1. (010)-oriented GeNi4Si surface (Pmn2_1), 5.0 Å film: DFT-PBEsol mean distance to the closest neighbouring atom 2.284 Å, slab thickness d between the centres of the outermost atoms 4.253 Å, closest atom–atom distance 2.189 Å
2. (110)-oriented L10 FePt surface, 7.6 Å film: DFT-PBE D(E) averaged from about 0.2 eV below to about 0.2 eV above EF 1.030 states/eV per atom, largest single-site spin moment (m_max) 3.291 μB
3. ZrC (P63mc): DFT-r2SCAN computed max. energy gap near EF 0.846 eV, computed occupied-unoccupied gap 0.846 eV
4. Pt (Fm-3m): RPBE D(E) averaged from about 0.2 eV below to about 0.2 eV above EF 1.769 states/eV per atom, mean Fermi velocity ⟨vF⟩ 4.343 10⁵ m/s
5. SSeTeZn3 (P3m1), neutral sulfur vacancy (V(S)), under +0.75% of biaxial strain in the (0001) plane (on the ordered crystal's own axes), 24-atom cell, from the pure elements: MACE-MPA-0 (machine-learned potential) E_form 3.28 eV
6. indium gallium aluminum arsenide InGa2AlAs4 (P3m1): DFT-PBEsol lattice parameter a 4.078 Å, unit-cell edge length c 13.46 Å
7. sodium chromium selenide NaCrSe2 (R-3m), magnesium on the chromium site (Mg(Cr)), 25% Mg: DFT (LDA) (remark: doubtful: the moment doesn't fit the electron count, so bands are partly filled on this k-mesh) total spin magnetic moment of the cell 8.194 μB, largest single-site spin moment (m_max) 2.707 μB
8. CdZnSSe (Pmc21), neutral S-on-Se antisite, 32-atom cell: DFT-PBEsol computed max. energy gap near EF 0.967 eV, computed occupied-unoccupied gap 0.967 eV; vs experiment: Cd0.5Zn0.5S0.5Se0.5 (wurtzite, P63mc): band gap = 2.45 eV (film, 300 K, optical transmission)
9. Sn2PtSSe5 (Cm), sheet, 2 layers: DFT-r2SCAN (remark: doubtful) valence band maximum below the vacuum level 6.16 eV
10. C2N3Nb3W2 (P3m1), neutral tungsten vacancy (V(W)) (site 1 of 2), 40-atom cell: r²SCAN+rVV10 D(E) averaged from about 0.4 eV below to about 0.4 eV above EF 0.244 states/eV per atom
11. TaSSe (P63mc), sheet, 4 layers: PBE+D3(BJ) mean distance to the closest neighbouring atom 2.510 Å, vertical distance between the top and bottom atoms 21.38 Å, mean interlayer spacing ⟨d⟩ 6.041 Å
12. (010)-oriented intermetallic AuCuSn2 surface (Imm2), 5.3 Å film: DFT-PBE surface energy γ 0.86 J m⁻²
13. (110)-oriented bcc Ta surface, 9.3 Å film: DFT (LDA) workfunction 5.03 eV; vs experiment: work function = 4.8 eV (bcc, single crystal, (110) face, thermionic emission)
14. rutile TiO2 (P42/mnm), (100) surface, 11.5 Å film: PW91 E_vac − E_CBM 5.63 eV; vs experiment: TiO2 (rutile, P42/mnm): electron affinity = 4 eV (single crystal, vacuum-reduced n-type, derived using Au work function 4.9 eV, Au Schottky barrier height)
15. cadmium zinc telluride Cd2ZnTe3 (Cmc2_1): DFT-PBEsol ΔEf -0.37 eV/atom
16. Ga6N5P (Cm), neutral gallium vacancy (V(Ga)) (site 2 of 6), 24-atom cell: DFT (LDA) (remark: doubtful: the moment doesn't fit the electron count, so bands are partly filled on this k-mesh) total spin magnetic moment of the cell 1.959 μB, largest single-site spin moment (m_max) 0.408 μB
17. (11-20)-oriented C2GeMo surface (P3m1), 6.4 Å film: DFT-PBEsol mean distance to the closest neighbouring atom 1.930 Å, slab thickness d between the centres of the outermost atoms 5.360 Å, closest atom–atom distance 1.880 Å
18. NbSSe (P63mc), sheet, 2 layers: PBE+D3(BJ) mean distance to the closest neighbouring atom 2.511 Å, vertical distance between the top and bottom atoms 9.416 Å, mean interlayer spacing ⟨d⟩ 6.170 Å
19. niobium molybdenum chromium nitride NbMoCr2N2 (P4mm), (110) surface plane, 6.4 Å film: DFT-PBE (remark: doubtful) workfunction 3.99 eV
20. intermetallic Mg6AlSn (P-6m2), silver on the magnesium site (Ag(Mg)) (site 2 of 2), 1 in 18: DFT (LDA) D(E) averaged from about 0.4 eV below to about 0.4 eV above EF 0.426 states/eV per atom
21. cesium sodium scandium fluoride Cs2NaScF6 (Fm-3m), (110) surface plane, 6.1 Å film: DFT (LDA) mean distance to the closest neighbouring atom 2.170 Å, slab thickness d between the centres of the outermost atoms 5.440 Å, closest atom–atom distance 1.921 Å
22. AsGa4Sb3 (Amm2), neutral arsenic-on-antimony antisite defect (As(Sb)) (site 2 of 2), 32-atom cell: DFT-PBEsol computed occupied-unoccupied gap 0.000 eV
23. SbScSeTe2 (R3m): r²SCAN+rVV10 D(E) averaged from about 0.4 eV below to about 0.4 eV above EF 0.034 states/eV per atom
24. SSeW (R3m): PBE+D3(BJ) lattice parameter a 3.220 Å, unit-cell edge length c 18.62 Å, crystal density 8.784 g cm⁻³, mean distance to the closest neighbouring atom 2.453 Å, mean interlayer spacing ⟨d⟩ 6.207 Å